DFT results

As measured, CoPt3 (Pm-3m) has a saturation moment per atom of 0.61 μB. When CoPt$_3$ in Pm-3m, No. 221 is calculated with r²SCAN+rVV10, the magnetic moment is 0.8 μB per atom.

As measured, Re2C (P63/mmc) has a = 2.842, c = 9.858 Å (powder XRD). We ran revPBE+D3 on Re2C in P63/mmc and found that its cell parameter a is 2.830 Å and its c-axis length is 9.829 Å.

Experimentally, Nd2CuO4 (I4/mmm) has a volume of 13.53 Å³/atom (diffraction). When T′-neodymium cuprate in I4/mmm, No. 139 is calculated with BLYP, the cell volume per atom is 15 A^3/atom.

We ran AM05 on EuCdGeSe$_4$ in Ama2, No. 40 and found that its spin magnetic moment μ$_S$ on the europium atom is 6.75 μB.

Measurements on Co2Al5 (P63/mmc) find a = 7.68, c = 7.61 Å (D8_11 type). When Co$_2$Al$_5$ in P6$_3$/mmc, No. 194 is calculated with optB86b-vdW, the cell parameter a is 7.645 Å and the c-axis length is 7.556 Å.

Experimentally, FeGe (P213) has an ordered moment of 1 μB (for Fe). We ran r²SCAN+D3 on B20 iron germanide and found that its spin magnetic moment μ$_S$ on the iron atom is 1.96 μB.

Experimentally, RbCuZrS3 (Cmcm) has a band gap of 1.44 eV (diffuse reflectance). We ran B3LYP on RbCuZrS$_3$ in Cmcm, No. 63 and found that its calculated smallest valence-to-conduction band separation at the same k-point is 1.98 eV.

We ran r²SCAN0 on CuCrO2 in R-3m (remark: in its own antiferromagnetic order) and found that its magnetic moment is 0.0 μB per atom.

In experiments on Rb2O (Fm-3m), the volume is 25.52 Å³/atom (diffraction). We ran r2SCAN on antifluorite Rb2O in Fm-3m and found that its cell volume per atom is 26 A^3/atom.

We ran r²SCAN+D4 on CeRhAs in Pnma, No. 62 and found that its E$_{form}$ is -1.3 eV atom⁻¹.

In the lab, AgAsSe2 (rocksalt (B1), Fm-3m) shows a band gap of 0.9 eV. We ran DD-RSH-CAM with spin-orbit coupling on AgAsSe$_2$ in R-3m, No. 166 (on the r2SCAN structure) and found that its calculated smallest valence-to-conduction band separation at the same k-point is 1.07 eV.

We ran PBE+D3 on Ba2GdNbO6 in I4/m and found that its magnetic moment is 0.7 μB per atom.

In experiments on MgCr2O4 (Fd-3m), the volume is 10.33 Å³/atom (diffraction). We ran PET-OMATPES (a learned potential that was trained on r²SCAN), at its own relaxed structure and not DFT's on MgCr2O4 in Fd-3m and found that its cell volume per atom is 10 A^3/atom.

As measured, CoPdO2 (R-3m) has a bulk modulus of 224 GPa (delafossite, 3rd-order Birch-Murnaghan fit, high-pressure XRD). When delafossite CoPdO2 in R-3m is calculated with vdW-DF-cx, Reuss's bound, as under hydrostatic pressure, the bulk modulus K is 219 GPa.

In the lab, CdF2 (Fm-3m) shows a highest zone-centre phonon of 315 cm⁻¹ (300 K, Raman scattering). We ran BLYP on fluorite cadmium(II) fluoride (remark: without LO-TO splitting) and found that its ω$_{max}$(Γ) is 279 cm^-1.

In the lab, GdRu2 (P63/mmc) shows a formation enthalpy of -65.1 kJ/mol (powder, direct synthesis calorimetry). When C14 GdRu$_2$ (on the r2SCAN structure) is calculated with RPA, the E$_{form}$ is -0.2 eV atom⁻¹.

We ran PBE+D3 on spinel ZnGa2O4 in Fd-3m (remark: the highest polar mode's) and found that its zone-center TO phonon frequency is 535 cm^-1.

Measurements on ZnTe (F-43m) find a longitudinal speed of sound of 3.8 km/s (298 K) and a Debye temperature of 220 K. We ran vdW-DF2 on ZnTe in F-43m and found that its longitudinal wave velocity v$_l$ is 3.47 km s⁻¹, its shear wave velocity is 1.94 km s⁻¹ and its θ$_D$ is 201 K.

When Cs$_3$As (caesium arsenide) in P6$_3$cm, No. 185 is calculated with optB86b-vdW, the E$_{form}$ is -0.4 eV atom⁻¹.

In experiments on Cu12Sb4S13 (I-43m), the formation enthalpy is -929.8 kJ/mol (powder, 298 K, EMF with a Cu+ solid electrolyte). We ran r2SCAN on Cu12Sb4S13 in I-43m and found that its E$_{form}$ is -0.3 eV atom⁻¹.

When CsAuBr3 (I4/mmm) is measured, the band gap is 1.6 eV. We ran r²SCAN0 on tetragonal CsAuBr3 perovskite (on the r2SCAN+rVV10 structure) and found that its calculated band gap is 1.3 eV.

When Magnéli phase tetravanadium heptoxide is calculated with r²SCAN+D3, the magnetic moment is 0.5 μB per atom.

When marcasite chromium diantimonide is calculated with r2SCAN, the longitudinal wave velocity v$_l$ is 4.29 km s⁻¹.

Experiment gives OsS2 (Pa-3) a = 5.619 Å (pyrite). We ran B3LYP on pyrite-type OsS2 in Pa-3 and found that its cell parameter a is 5.705 Å.